formula & symmetry & case & functional & remark & result & experiment \\
\hline
monoclinic neodymium(III) phosphate & - & - & HSEsol & - & isotropic shear modulus 65.1 GPa; E_iso 168 GPa; isotropic Poisson's ratio 0.287; C11 282 GPa; C12 74.6 GPa; C13 79.2 GPa & shear modulus 61 GPa (polycrystal), Young's modulus 157 GPa (monazite) \\
TlAsSe2 & P2_1/c & - & r2SCAN0 & - & lattice constant a 6.383 Å; cell parameter along the b axis 24.319 Å; lattice parameter c 12.668 Å; lattice angle β 108.29 degrees & - \\
zincospiroffite (Zn2Te3O8) & - & - & RPBE & it relaxed far from the starting structure & volume per atom 19.4 A^3/atom & volume 14.82 Å³/atom (diffraction) \\
diphosphorus pentaselenide (P2Se5) & P2_1/c & - & r2SCANh & - & calculated lowest direct bandgap 2.19 eV & - \\
cubic sodium chlorate & - & - & r2SCAN+D4 & - & lattice constant a 6.503 Å & a = 6.55 Å (NaClO3 type) \\
1T-TiSe2 & P-3m1 & - & HSE06+D3 & - & volume per atom 20.2 A^3/atom & volume 21.60 Å³/atom (diffraction) \\
Ni3Sn-type lanthanum trialuminide & P6_3/mmc & - & r2SCAN & - & volume per atom 22.4 A^3/atom & - \\
rocksalt ytterbium(III) phosphide & - & - & BEEF-vdW & - & volume per atom 22.8 A^3/atom & volume 21.39 Å³/atom (diffraction) \\
pyrite-type ruthenia & - & - & r2SCAN0 & - & calculated lowest direct bandgap 2.78 eV & - \\
zincblende magnesium monosulfide & - & - & r2SCAN0 & - & calculated bandgap 5.64 eV & - \\
orthorhombic palladium disulfide & - & based on the r2SCAN crystal structure & LC-ωPBE & - & calculated bandgap 6.05 eV & band gap 0.7 eV \\
Na6Si3OS8 & P2_1/c & - & r2SCAN+D3 & - & lattice constant a 6.719 Å; cell parameter along the b axis 14.193 Å; lattice parameter c 17.273 Å; lattice angle β 112.64 degrees & - \\